(001)-oriented BiInS₃ surface (Pnma, No. 62) | r2SCAN+rVV10 | ionization energy: 6.18 eV
Ag3SbS4 (Pmn21) | r2SCAN+rVV10 | formation energy: -0.16 eV/atom
Cu₂MgSnTe₄ (I4̄2m, No. 121) | perturbation theory (r2SCAN) | electronic permittivity, as AMSET was given it: 12.0
Mn₂GeO₄ (Fd3̄m, No. 227) | r2SCAN+U | formation energy: -2.00 eV/atom
corundum-type Mg₄Ta₂O₉ | G₀W₀@r2SCAN (with r2SCAN's spin-orbit coupling added) | computed least direct gap by G0W0 with spin-orbit coupling: 6.88 eV | computed excess of the least direct gap over the band gap by G0W0 with spin-orbit coupling: 0.00 eV
NaBiTe₂ (I4₁/amd, No. 141) | DFT-HSE06 (remark: without spin-orbit coupling) | computed band gap: 0.75 eV
BeHgSi₂Sb₄ (I4̄, No. 82) | DFT-r2SCAN | density: 5.73 g/cm³ | energy above competing phases: 96 meV/atom | cohesive energy: 2.88 eV/atom
Ni2V4O9 (Cc), temperature: 300 | DFT-HSE06 | share of the heat-carrying phonons' scattering that is by four-phonon collisions at 300 K by the Boltzmann equation in HSE06: 2.9 % | free path beyond which half of the heat is carried at 300 K by the Boltzmann equation in HSE06: 47.4 nm
CaMg₃GeN₄ (Cm, No. 8) | DFT-r2SCAN | net magnetic moment: 0.00 μB/atom
CaAl2O4 (P21/m) | DFT-HSE06 | computed band gap: 6.97 eV
Sb2O3 (Pccn) | HSE06+D3 | computed least direct gap: 2.72 eV | density: 6.14 g/cm³ | energy above competing phases: -20 meV/atom; vs measured: band gap 3.32 eV (powder, UV-Vis diffuse reflectance), density 5.67 g/cm³ (orthorhombic (valentinite), 298 K)
BaMg2F6 (Pnma) | an optimally tuned hybrid (PBE-based, with a spin-orbit correction) | computed excess of the least direct gap over the band gap, by the optimally tuned hybrid: 0.00 eV
(201)-oriented CdSbSe₂Cl surface (Pnma, No. 62) | r2SCAN+rVV10 | surface energy: 0.39 J/m2
BaV₂O₆ (C222, No. 21) | DD-r2SCANH with spin-orbit coupling | excess of the least direct gap over the band gap by DD-r2SCANH: 0.06 eV
WC-type MoN | DFT-r2SCAN | shear modulus: 180 GPa | Young's modulus: 465 GPa; vs measured: MoN (P63mc): shear modulus 190 GPa (ultrasonic sound velocities)
(202̄3)-oriented NiAs-type MgTe surface (P6₃/mmc, No. 194) | DFT-r2SCAN | surface energy: 0.43 J/m2
LaZnGeH (P3m1, No. 156) | r2SCAN+rVV10 | formation energy: -0.79 eV/atom
2H-WTe₂ | DFT-HSE06 | computed band gap: 1.10 eV; vs measured: WTe2 (1T', 6-layer polytype): band gap 0.06 eV (quantum spin Hall monolayer on bilayer graphene/6H-SiC, scanning tunneling spectroscopy)
Zr₄Zn₂N (Fd3̄m, No. 227) | r2SCAN, from the optical spectrum | plasma energy of the free electrons: 1.69 eV
Cu3Sn (P63/mmc) | DFT-r2SCAN | ratio of the second-greatest to the greatest of the three principal plasma energies: 1 | share of sunlight that a flat surface absorbs: 30 % | transmittance of daylight through a film 200 nm thick: 0.00 % | plasmonic quality −ε1/ε2 at 555 nm: 0.40 | reflectance at 555 nm: 64 % | contrast of the reflectance between polarisations at 555 nm: 2 points
Ta3In (Pm-3n) | optB86b-vdW | density: 14.79 g/cm³ | energy above competing phases: 128 meV/atom | states at Fermi level: 1.66 per eV per atom
BaCaCoN₂ (C2/m, No. 12), temperature: 300, mass of: Ba, mass: 87.6 | Boltzmann equation in r2SCAN, with Ba's mass set to 87.6 | mean width of the phonons, as a share of their frequency, at 300 K by the Boltzmann equation in r2SCAN, with one element's mass changed: 2.16 % | share of the lattice thermal conductivity that is tunnelling between modes at 300 K by the Boltzmann equation in r2SCAN, with one element's mass changed: 2.72 % | share of the heat-carrying phonons' scattering that is by four-phonon collisions at 300 K by the Boltzmann equation in r2SCAN, with one element's mass changed: 5.6 % | free path beyond which half of the heat is carried at 300 K by the Boltzmann equation in r2SCAN, with one element's mass changed: 32.8 nm
Hf3ZrN2 (C2/m) | DFT-r2SCAN | volume: 15.7 Å³/atom
GeSi₇ (P4̄3m, No. 215) | DFT-r2SCAN | share of the positive part of the expansion at 300 K that modes with a negative Grüneisen parameter cancel, by r2SCAN: 18 % | mean linear thermal expansion at 300 K in the full quasi-harmonic approximation by r2SCAN: 3.4 10⁻⁶/K
MgCd₂O₃ (Cmc2₁, No. 36) | perturbation theory (r2SCAN) | electronic permittivity, as AMSET was given it: 4.3
PdGeSe (P2₁3, No. 198) | DFT (LDA) | shear modulus: 57 GPa | Young's modulus: 148 GPa
27R-SiC (R3m) | DFT-HSE06 | formation energy: -0.28 eV/atom; vs measured: SiC (β, cubic, F-43m): formation enthalpy -65.3 kJ/mol (298 K)
U₃Ni₃Sn₄ (I4̄3d, No. 220) | DFT-r2SCAN | net magnetic moment: 0.00 μB/atom
MgCd2Te3 (Imm2), temperature: 300 | DFT-HSE06 | lattice thermal conductivity in its best direction at 300 K by the Boltzmann equation in HSE06: 5.77 W/(m K) | mean lattice thermal conductivity with one isotope of each element at 300 K by the Boltzmann equation in HSE06: 5.48 W/(m K) | share of the heat-carrying phonons' scattering that is by four-phonon collisions at 300 K by the Boltzmann equation in HSE06: 19.9 % | free path beyond which half of the heat is carried at 300 K by the Boltzmann equation in HSE06: 190.2 nm | lattice thermal conductivity along a at 300 K by the Boltzmann equation in HSE06: 5.77 W/(m K) | lattice thermal conductivity along b at 300 K by the Boltzmann equation in HSE06: 5.00 W/(m K)
SrGeSe2 (Pmc21) | phonons at Γ and the response to a field (r2SCAN) | static permittivity, as AMSET was given it: 23.1 | polar phonon's effective energy: 21 meV
W₅N₆ (P6₃/mcm, No. 193) | r2SCAN+rVV10 | shear modulus: 247 GPa | Young's modulus: 604 GPa
Dy3BiO4Cl4 (Amm2) | the Bethe-Salpeter equation for an X-ray absorption spectrum (on r2SCAN's bands) (remark: at one of O's 3 sites) | cross-section at the first peak of the O K edge by the Bethe-Salpeter equation: 1.24 Mb